First-principles data

Calculations on AlGaSb2 [P-4m2] with DFT-PBE yield a V/N of 30.1 A^3/atom.
Calculations on BiSbTe3 [Cm] (at 1 GPa) with PBE+D3(BJ) yield a V/N of 30.8 A^3/atom.
With DFT-PBE, we obtain for Hf2Ti2VN5 [R3m, rhombohedral] a V/N of 10.3 A^3/atom.
Calculations on NbW3S2Se6 [P3m1, trigonal] ((0001)-plane biaxial strain: +1.2%) with rev-vdW-DF2 yield a V/N of 20.5 A^3/atom.
With MACE-MPA-0 (machine-learned potential), we obtain for TaCr3VN5 [Cm, monoclinic] (+1.2% axial strain in the [010] direction) a V/N of 9.0 A^3/atom.
Calculations on ordered Ba0.5Sr0.5Ti0.5Zr0.5O3 [Pmmm, orthorhombic] with DFT-PBEsol yield a V/N of 13.2 A^3/atom.
Experimentally, CuGaSe2 (I-42d) has a volume of 21.76 Å³/atom (293 K, diffraction). With DFT-PBEsol, we obtain for copper gallium selenide (CuGaSe2) [P3m1, trigonal] a V/N of 22.5 A^3/atom.
With PET-MAD-S 1.6 (machine-learned potential), we obtain for YInN2 [P4/mmm, tetragonal] a V/N of 13.7 A^3/atom.
Calculations on In4Cl3Br [P4/mmm] with PET-MAD-S 1.6 (machine-learned potential) yield a V/N of 28.6 A^3/atom.
Experiment gives unstrained RuP2 (Pnnm) a volume of 14.42 Å³/atom (diffraction). With MACE-MPA-0+D3(BJ) (machine-learned potential), we obtain for marcasite-type RuP2 [Pnnm] (+2% uniaxial strain along [100]) a V/N of 14.4 A^3/atom.
Calculations on PbHgSeTe [R3m, rhombohedral] with rSCAN yield a V/N of 29.6 A^3/atom.
Calculations on NaInHf2Se6 [Amm2, orthorhombic] (under an applied pressure of 4 GPa) with PET-OMat-S (machine-learned potential) yield a V/N of 24.9 A^3/atom.
Calculations on NiClI [R3m] (at 1 GPa) with PBE+D3(BJ) yield a V/N of 23.0 A^3/atom.
With DFT-PBE, we obtain for ZrRu3C [Pm-3m, cubic] a V/N of 13.7 A^3/atom.
Calculations on Hf2Ti3N5 [R-3m] with PET-OMat-S (machine-learned potential) yield a V/N of 10.5 A^3/atom.
With rigid-ion Morse (force field), we obtain for ordered Sn0.5Ge0.25Si0.25O2 [Pm, monoclinic] ((001)-plane biaxial strain: +1.5%) a V/N of 10.5 A^3/atom.
When unstrained Ni4B3 (C2/c) is measured, the volume is 8.52 Å³/atom (diffraction). With DFT-PBE, we obtain for m-Ni4B3 ((001)-plane biaxial strain: +1%) a V/N of 8.6 A^3/atom.
Calculations on GaBNP [P3m1, trigonal] (under an applied pressure of 6 GPa) with vdW-DF-C09 yield a V/N of 12.0 A^3/atom.
With DFT-PBEsol, we obtain for TiSiC2 [P3m1] (-1.5% biaxial strain in the (0001) plane) a V/N of 11.3 A^3/atom.
Calculations on Fe3Co2Ni [Cmmm] with DFT-PBE yield a V/N of 11.5 A^3/atom.
With rev-vdW-DF2, we obtain for NiP2SiSe6 [C2, monoclinic] a V/N of 22.0 A^3/atom.
With DFT-PBE, we obtain for GaInBN3 [P3m1, trigonal] a V/N of 11.2 A^3/atom.
Calculations on TaVMoO8 [Cm] (-4.5% biaxial strain in the (100) plane) with PET-OMat-S (machine-learned potential) yield a V/N of 13.0 A^3/atom.
Experimentally, LaOI (P4/nmm) has a volume of 26.12 Å³/atom (diffraction). With PBEsol+SOC, we obtain for matlockite-type lanthanum oxide iodide (remark: doubtful: it relaxed to a cell whose proportions differ from the given one's by over 8%) a V/N of 26.0 A^3/atom.